First-principles data

At the r²SCAN+rVV10 level, TlBi3Te2I6 (C2, no. 5) shows a cell volume per atom of 41.8 Å3/atom.
At the r²SCANh level, LiSi2As3 (Cmc2_1, no. 36) shows a cell volume per atom of 21.5 Å3/atom.
At the r2SCAN meta-GGA level, CaNb2CN2 (P6_3/mmc, no. 194) shows a cell volume per atom of 11.8 Å3/atom.
As measured, ZrI2 (P21/m) has a volume of 31.61 Å³/atom (diffraction). According to r²SCAN+rVV10, zirconium diiodide (ZrI2) (R-3m, no. 166) has a cell volume per atom of 30.9 Å3/atom.
According to r2SCAN meta-GGA, AuSbS2 (P2_1/c, no. 14) has a cell volume per atom of 26.9 Å3/atom.
According to r2SCAN meta-GGA, NbMo4Ge10 (I4/mmm, no. 139) has a cell volume per atom of 15.3 Å3/atom.
At the HSE06+D3 level, LiScP2S6 (P-31c) shows a cell volume per atom of 19.6 Å3/atom.
According to HSE06 hybrid DFT, MgZn7O8 (P3m1) has a cell volume per atom of 11.9 Å3/atom.
When ZnAl2S4 (Fd-3m) is measured, the volume is 17.88 Å³/atom (diffraction). According to HSE06 hybrid DFT, zinc thioaluminate (ZnAl2S4) (I-4, no. 82) has a cell volume per atom of 21.1 Å3/atom.
At the r2SCAN meta-GGA level, ReRuOs (P2_1/m, no. 11) shows a cell volume per atom of 14.0 Å3/atom.
At the r²SCAN+rVV10 level, NbVTe2Cl6O2F8 (Cm, no. 8) shows a cell volume per atom of 18.9 Å3/atom.
At the r2SCAN meta-GGA level, Pa2PbC (P4/nmm, no. 129) shows a cell volume per atom of 22.6 Å3/atom.
At the r2SCAN meta-GGA level, Au2In4Bi (R-3m) shows a cell volume per atom of 25.8 Å3/atom.
In the lab, SiC (R3m) shows a volume of 10.33 Å³/atom (diffraction). According to r2SCAN meta-GGA, silicon carbide (SiC) (Pbca, no. 61) has a cell volume per atom of 10.8 Å3/atom.
According to r²SCAN+rVV10, VReN4H4 (Pmma) has a cell volume per atom of 7.6 Å3/atom.
At the r2SCAN meta-GGA level, SrLaTi2O5N (Pc, no. 7) shows a cell volume per atom of 12.1 Å3/atom.
According to HSE06 hybrid DFT, CuBe2BS4 (I-4, no. 82) has a cell volume per atom of 14.3 Å3/atom.
According to r²SCAN+rVV10, Li7PbBi7ZnCl32 (P-4, no. 81) has a cell volume per atom of 23.6 Å3/atom.
In experiments on MoS2 (R3m), the volume is 17.68 Å³/atom (diffraction). According to HSE06+D3, rhombohedral molybdenum disulfide has a cell volume per atom of 16.6 Å3/atom.
According to r2SCAN meta-GGA, Cd3Te2S (Cmc2_1, no. 36) has a cell volume per atom of 31.5 Å3/atom.
According to r2SCAN meta-GGA, CsAuAl2Te4 (C2/c, no. 15) has a cell volume per atom of 40.2 Å3/atom.
According to r²SCAN+rVV10, Ga3Se2S (C2/m) has a cell volume per atom of 24.0 Å3/atom.
At the r2SCAN meta-GGA level, BaWO3F2 (Pbcm) shows a cell volume per atom of 16.2 Å3/atom.
In the lab, SiO2 (P3121) shows a volume of 12.58 Å³/atom (diffraction). According to r2SCAN meta-GGA, silica (SiO2) (C2, no. 5) has a cell volume per atom of 14.9 Å3/atom.